Within r2SCAN meta-GGA, Nb3S2 (space group I4/mmm, tetragonal) is found to have a plasma frequency of 4.2 eV, an rms Fermi velocity of 0.55 ×10⁶ m/s, a logarithmic average phonon frequency ω_log of 20 meV, an Allen–Dynes root-mean-square phonon frequency ω2 of 23 meV, a λ⟨ω²⟩ of 260 meV² and a phonon energy ħω where cumulative λ(ω) reaches λ/2 of 20 meV.
Within r2SCAN meta-GGA, hafnium indium carbide MAX phase is found to have a plasma frequency of 4.2 eV, an rms Fermi velocity of 0.71 ×10⁶ m/s, a total DOS at the Fermi level (both spins) of 0.24 per eV per atom, an electron–phonon coupling constant λ of 0.17, a λtr of 0.20 and an energy below which phonons contribute 50% of the transport coupling constant λtr of 16 meV.
Within r2SCAN meta-GGA, Ni3C (space group R-3c) is found to have an a-axis plasma energy of 3.4 eV and an ωp (E ∥ c) of 4.3 eV.
dipalladium silicide (Pd2Si) (space group I4/mmm, tetragonal) was studied in r2SCAN meta-GGA, where its a-axis plasma energy equals 6.2 eV and its ωp (E ∥ c) equals 8.7 eV. Measurements on Pd2Si (P-62m) find a plasma energy of 2.8 eV (Drude fit to optical constants).
Au3IrLa2Ge4 (space group P4mm, tetragonal) was studied in r2SCAN meta-GGA, where its a-axis plasma energy equals 4.8 eV and its ωp (E ∥ c) equals 3.5 eV.
Within r2SCAN meta-GGA, AlMgYGe2 (space group P3m1, trigonal) is found to have an a-axis plasma energy of 1.8 eV and an ωp (E ∥ c) of 1.4 eV.
Within r2SCAN meta-GGA, V2La3N6 (space group I4/mmm, tetragonal) is found to have an a-axis plasma energy of 3.1 eV and an ωp (E ∥ c) of 0.69 eV.
RhY2Si3 (space group P63/mmc, hexagonal) was studied in r2SCAN meta-GGA, where its plasma frequency equals 2.9 eV, its rms Fermi velocity equals 0.48 ×10⁶ m/s, its logarithmic average phonon frequency ω_log equals 21 meV, its Allen–Dynes root-mean-square phonon frequency ω2 equals 26 meV, its λ⟨ω²⟩ equals 180 meV² and its phonon energy ħω where cumulative λ(ω) reaches λ/2 equals 20 meV.
Pd5YAs (space group P4/mmm, tetragonal) was studied in r2SCAN meta-GGA, where its a-axis plasma energy equals 3.1 eV and its ωp (E ∥ c) equals 3.4 eV.
Within r2SCAN meta-GGA, 3R-calcium disilicide is found to have an a-axis plasma energy of 1.8 eV and an ωp (E ∥ c) of 2.5 eV.
tantalum(III) nitride (TaN) (space group P-62m, hexagonal) was studied in PBEsol + SOC, where its plasma frequency equals 3.2 eV, its rms Fermi velocity equals 0.70 ×10⁶ m/s, its logarithmic average phonon frequency ω_log equals 29 meV, its Allen–Dynes root-mean-square phonon frequency ω2 equals 43 meV, its λ⟨ω²⟩ equals 220 meV² and its phonon energy ħω where cumulative λ(ω) reaches λ/2 equals 23 meV.
Within r2SCAN meta-GGA, Ru2B3 (space group P63/mmc, hexagonal) is found to have an a-axis plasma energy of 5.2 eV and an ωp (E ∥ c) of 4.3 eV.
In3AuIr2Y3 (space group P-62m, hexagonal) was studied in PBEsol + SOC, where its a-axis plasma energy equals 2.6 eV and its ωp (E ∥ c) equals 4.6 eV.
Within r2SCAN meta-GGA, CoYC2 (space group Amm2, orthorhombic) is found to have a plasma frequency of 2.1 eV, an rms Fermi velocity of 0.25 ×10⁶ m/s, a total DOS at the Fermi level (both spins) of 0.33 per eV per atom, an electron–phonon coupling constant λ of 0.26, a λtr of 0.27 and an energy below which phonons contribute 50% of the transport coupling constant λtr of 31 meV.
Within r2SCAN meta-GGA, TiAu3Te4 (space group P-43m, cubic) is found to have a plasma frequency of 2.5 eV, an rms Fermi velocity of 0.31 ×10⁶ m/s, a total DOS at the Fermi level (both spins) of 0.72 per eV per atom, an electron–phonon coupling constant λ of 0.75, a λtr of 0.74 and an energy below which phonons contribute 50% of the transport coupling constant λtr of 5.4 meV.
Within r2SCAN meta-GGA, Hf4CN3 (space group Pm-3m, cubic) is found to have a plasma frequency of 7.5 eV, an rms Fermi velocity of 0.99 ×10⁶ m/s, a logarithmic average phonon frequency ω_log of 27 meV, an Allen–Dynes root-mean-square phonon frequency ω2 of 41 meV, a λ⟨ω²⟩ of 1100 meV² and a phonon energy ħω where cumulative λ(ω) reaches λ/2 of 20 meV.
Ni2YSi2 (space group I4/mmm, tetragonal) was studied in r2SCAN meta-GGA, where its plasma frequency equals 5.1 eV, its rms Fermi velocity equals 0.48 ×10⁶ m/s, its total DOS at the Fermi level (both spins) equals 0.65 per eV per atom, its electron–phonon coupling constant λ equals 0.38, its λtr equals 0.43 and its energy below which phonons contribute 50% of the transport coupling constant λtr equals 19 meV.
Ga9Ru5La2 (space group I4/mmm, tetragonal) was studied in r2SCAN meta-GGA, where its plasma frequency equals 2.3 eV, its rms Fermi velocity equals 0.36 ×10⁶ m/s, its logarithmic average phonon frequency ω_log equals 15 meV, its Allen–Dynes root-mean-square phonon frequency ω2 equals 18 meV, its λ⟨ω²⟩ equals 76 meV² and its phonon energy ħω where cumulative λ(ω) reaches λ/2 equals 17 meV.
Within r2SCAN meta-GGA, hexagonal NiMg2 is found to have an a-axis plasma energy of 3.8 eV and an ωp (E ∥ c) of 4.8 eV.
Within PBEsol + SOC, InNiTh (space group P-62m, hexagonal) is found to have an a-axis plasma energy of 2.3 eV and an ωp (E ∥ c) of 3.4 eV.
Pt3In7 (space group Im-3m) was studied in PBEsol + SOC, where its plasma frequency equals 4.4 eV, its rms Fermi velocity equals 0.82 ×10⁶ m/s, its logarithmic average phonon frequency ω_log equals 10 meV, its Allen–Dynes root-mean-square phonon frequency ω2 equals 12 meV, its λ⟨ω²⟩ equals 36 meV² and its phonon energy ħω where cumulative λ(ω) reaches λ/2 equals 10 meV.
rock-salt thorium monoselenide was studied in PBEsol + SOC, where its plasma frequency equals 5.5 eV, its rms Fermi velocity equals 0.64 ×10⁶ m/s, its logarithmic average phonon frequency ω_log equals 7.1 meV, its Allen–Dynes root-mean-square phonon frequency ω2 equals 11 meV, its λ⟨ω²⟩ equals 42 meV² and its phonon energy ħω where cumulative λ(ω) reaches λ/2 equals 7.4 meV.
Within r2SCAN meta-GGA, Rh2CaP2 (space group I4/mmm, tetragonal) is found to have a plasma frequency of 3.0 eV, an rms Fermi velocity of 0.29 ×10⁶ m/s, a total DOS at the Fermi level (both spins) of 0.61 per eV per atom, an electron–phonon coupling constant λ of 0.57, a λtr of 0.53 and an energy below which phonons contribute 50% of the transport coupling constant λtr of 24 meV.
Within r2SCAN meta-GGA, D03 WTa3 (space group Fm-3m, cubic) is found to have a plasma frequency of 8.4 eV, an rms Fermi velocity of 0.69 ×10⁶ m/s, a logarithmic average phonon frequency ω_log of 14 meV, an Allen–Dynes root-mean-square phonon frequency ω2 of 16 meV, a λ⟨ω²⟩ of 160 meV² and a phonon energy ħω where cumulative λ(ω) reaches λ/2 of 15 meV.
In2Sr (space group P63/mmc, hexagonal) was studied in r2SCAN meta-GGA, where its plasma frequency equals 1.6 eV, its rms Fermi velocity equals 0.55 ×10⁶ m/s, its logarithmic average phonon frequency ω_log equals 10 meV, its Allen–Dynes root-mean-square phonon frequency ω2 equals 12 meV, its λ⟨ω²⟩ equals 13 meV² and its phonon energy ħω where cumulative λ(ω) reaches λ/2 equals 11 meV.
WRu3 (space group P-6m2) was studied in r2SCAN meta-GGA, where its plasma frequency equals 7.0 eV, its rms Fermi velocity equals 0.51 ×10⁶ m/s, its total DOS at the Fermi level (both spins) equals 1.01 per eV per atom, its electron–phonon coupling constant λ equals 0.82, its λtr equals 0.81 and its energy below which phonons contribute 50% of the transport coupling constant λtr equals 19 meV.
Pd3Ti2 (space group Cmcm, orthorhombic) was studied in r2SCAN meta-GGA, where its plasma frequency equals 3.0 eV, its rms Fermi velocity equals 0.29 ×10⁶ m/s, its total DOS at the Fermi level (both spins) equals 0.64 per eV per atom, its electron–phonon coupling constant λ equals 0.40, its λtr equals 0.40 and its energy below which phonons contribute 50% of the transport coupling constant λtr equals 12 meV.
Within r2SCAN meta-GGA, Al4Pt3IrLa2 (space group P-4m2, tetragonal) is found to have a plasma frequency of 3.9 eV, an rms Fermi velocity of 0.41 ×10⁶ m/s, a logarithmic average phonon frequency ω_log of 11 meV, an Allen–Dynes root-mean-square phonon frequency ω2 of 17 meV, a λ⟨ω²⟩ of 190 meV² and a phonon energy ħω where cumulative λ(ω) reaches λ/2 of 10 meV.
Within r2SCAN meta-GGA, Ca2YAg3 (space group P4/mmm) is found to have a plasma frequency of 4.9 eV, an rms Fermi velocity of 0.56 ×10⁶ m/s, a total DOS at the Fermi level (both spins) of 0.74 per eV per atom, an electron–phonon coupling constant λ of 0.36, a λtr of 0.37 and an energy below which phonons contribute 50% of the transport coupling constant λtr of 8.4 meV.
Within r2SCAN meta-GGA, Mg2BaSi2 (space group I4/mmm, tetragonal) is found to have a plasma frequency of 2.0 eV, an rms Fermi velocity of 0.49 ×10⁶ m/s, a logarithmic average phonon frequency ω_log of 19 meV, an Allen–Dynes root-mean-square phonon frequency ω2 of 23 meV, a λ⟨ω²⟩ of 110 meV² and a phonon energy ħω where cumulative λ(ω) reaches λ/2 of 18 meV.
Within PBEsol + SOC, Rh2Th (space group P63/mmc, hexagonal) is found to have a plasma frequency of 1.9 eV, an rms Fermi velocity of 0.32 ×10⁶ m/s, a total DOS at the Fermi level (both spins) of 0.26 per eV per atom, an electron–phonon coupling constant λ of 0.23, a λtr of 0.24 and an energy below which phonons contribute 50% of the transport coupling constant λtr of 10 meV.
Within r2SCAN meta-GGA, Li15Pd4 (space group I-43d) is found to have a plasma frequency of 3.1 eV, an rms Fermi velocity of 0.45 ×10⁶ m/s, a total DOS at the Fermi level (both spins) of 0.30 per eV per atom, an electron–phonon coupling constant λ of 0.28, a λtr of 0.29 and an energy below which phonons contribute 50% of the transport coupling constant λtr of 22 meV.